Calculated properties

Ga2SiGeO6 [P31m] (at 3 gigapascals) was studied in DFT (PBEsol), where its hole mass (harmonic mean over directions) equals 0.963 m_e.
Within rev-vdW-DF2, V3S5Se [P3m1] is found to have a formation energy of -1.0 eV per atom.
IrCs2Br5 [P4/mmm] was studied in HSE12s (remark: doubtful), where its largest spin moment on one atom equals 0.004 μB.
Within SOGGA11, dicobalt boride [I4/mcm] (under uniaxial strain of +0.5% in the [110] direction) is found to have a density of states within about 0.2 eV of the Fermi level of 1.157 states/eV per atom, a spin polarisation near the Fermi level of -52.08 %, a largest spin moment on one atom of 1.029 μB, an energy relative to the unstrained cell of 0.188 meV/atom and a uniaxial stress, positive in tension of 1.209 GPa. Measurements on unstrained Co2B (tetragonal CuAl2-type, I4/mcm) find an ordered moment of 0.8 μB (for Co).